{"compound": "TaNbW2", "space_group": "C2/m", "system": "C2/m order with 67% unlike pairs", "method": "PET-OMAD-S (machine-learned potential)", "E_f [eV/atom]": -0.04}
{"compound": "rhombohedral Rh4PAs", "space_group": "R-3m", "method": "r2SCAN+rVV10", "remark": "doubtful: it includes the strain energy of another functional's geometry", "E_f [eV/atom]": -0.66}
{"compound": "monoclinic Lu3AlO6", "space_group": "Pm", "method": "LAK", "remark": "doubtful: it includes the strain energy of another functional's geometry", "E_f [eV/atom]": -3.38}
{"compound": "Mg3Cu2P2S", "space_group": "P4/mmm", "method": "optB86b-vdW", "remark": "doubtful: it includes the strain energy of another functional's geometry", "E_f [eV/atom]": -0.62}
{"compound": "GST124 (GeSb2Te4)", "system": "nanosheet", "method": "r2SCAN+rVV10", "E_f [eV/atom]": -0.05}
{"compound": "tetragonal Ga2Ir", "space_group": "P4/mmm", "method": "PBE", "E_f [eV/atom]": -0.29}
{"compound": "Ca2TaSnO6", "space_group": "P4/mmm", "method": "LDA", "remark": "doubtful: it includes the strain energy of another functional's geometry", "E_f [eV/atom]": -2.76}
{"compound": "hexagonal titanium monosulfide (TiS)", "space_group": "P-6m2", "method": "PBEsol", "E_f [eV/atom]": -1.64, "measured": "TiS (P63/mmc): formation enthalpy -269.8 kJ/mol (thermochemical tables of Kubaschewski et al.)"}
{"compound": "cubic Pb2TiSnO6", "space_group": "Fm-3m", "method": "MACE-MPA-0 (machine-learned potential)", "E_f [eV/atom]": -1.98}
{"compound": "hexagonal Ba3ReH7", "space_group": "P63/mmc", "method": "PBEsol", "E_f [eV/atom]": -0.40}
{"compound": "cubic aluminium chloride (AlCl3)", "space_group": "Pm-3m", "method": "MACE-MPA-0 (machine-learned potential)", "E_f [eV/atom]": -1.37, "measured": "AlCl3 (C2/m): formation enthalpy -705.5 kJ/mol (298 K, Kubaschewski thermochemical tables)"}
{"compound": "rhombohedral CdZn2In2O6", "space_group": "R3m", "method": "MACE-MPA-0+D3(BJ) (machine-learned potential)", "E_f [eV/atom]": -1.54}
{"compound": "ZnGa2Se4", "space_group": "Aem2", "method": "optB86b-vdW", "remark": "doubtful: it includes the strain energy of another functional's geometry", "E_f [eV/atom]": -0.61}
{"compound": "orthorhombic cadmium stannate (Cd2SnO4)", "space_group": "Pbam", "method": "PBEsol", "E_f [eV/atom]": -1.41}
{"compound": "trigonal Cd3SSeTe", "space_group": "P3m1", "method": "SevenNet-0 (machine-learned potential)", "E_f [eV/atom]": -0.41}
{"compound": "GeSb4Se4", "space_group": "P-3m1", "method": "rev-vdW-DF2", "E_f [eV/atom]": -0.20}
{"compound": "hexagonal ReMo3S8", "space_group": "P-6m2", "method": "rev-vdW-DF2", "E_f [eV/atom]": -0.89}
{"compound": "tetragonal Al2MnNi", "space_group": "P4/mmm", "method": "PET-OMat-S (machine-learned potential)", "E_f [eV/atom]": -0.48}
{"compound": "trigonal TaSiC2", "space_group": "P3m1", "system": "P3m1 configuration, 12% heteroatomic pairs", "method": "LAK", "remark": "doubtful: it includes the strain energy of another functional's geometry", "E_f [eV/atom]": -0.11}
{"compound": "CsLaSi4", "space_group": "Pmmm", "method": "PET-MAD-S 1.6 (machine-learned potential)", "E_f [eV/atom]": -0.32}
{"compound": "trigonal W3MoFe8", "space_group": "P3m1", "method": "SevenNet-0 (machine-learned potential)", "E_f [eV/atom]": -0.14}
{"compound": "cubic Ga3InSb4", "space_group": "P-43m", "method": "PBE+D3", "E_f [eV/atom]": -0.15}
{"compound": "tetragonal Cs2AuInBr6", "space_group": "P4/mmm", "method": "r²SCAN", "remark": "doubtful: it includes the strain energy of another functional's geometry", "E_f [eV/atom]": -1.35}
{"compound": "orthorhombic Ti4MoCN4", "space_group": "Imm2", "method": "SevenNet-0 (machine-learned potential)", "E_f [eV/atom]": -1.33}
{"compound": "trigonal HfMoSe3Te", "space_group": "P3m1", "method": "rev-vdW-DF2", "E_f [eV/atom]": -0.72}
{"compound": "tetragonal CoNiO2", "space_group": "P4/mmm", "method": "PBE", "remark": "not the ground state; doubtful", "E_f [eV/atom]": -0.53}
{"compound": "cubic Pt2AlO4", "space_group": "Fd-3m", "method": "PBE", "E_f [eV/atom]": -0.67}
{"compound": "GaAlPSb", "space_group": "Cm", "method": "PBE+D3(BJ)", "remark": "doubtful: it includes the strain energy of another functional's geometry", "E_f [eV/atom]": -0.22}
{"compound": "tetragonal Mn2CoCuSb2", "space_group": "P-4m2", "method": "PBEsol", "E_f [eV/atom]": 0.00}
{"compound": "YAl2", "space_group": "Fd-3m", "method": "AM05", "remark": "doubtful: it includes the strain energy of another functional's geometry", "E_f [eV/atom]": -0.55, "measured": "formation enthalpy -160.4 kJ/mol (Calvet calorimetry)"}
{"compound": "cubic DyFe4Sb12", "space_group": "Im-3", "method": "PBE", "E_f [eV/atom]": -0.16}
{"compound": "Ga4Al3As7", "space_group": "Cm", "system": "Cm order with 48% unlike pairs", "method": "r²SCAN", "E_f [eV/atom]": -0.53}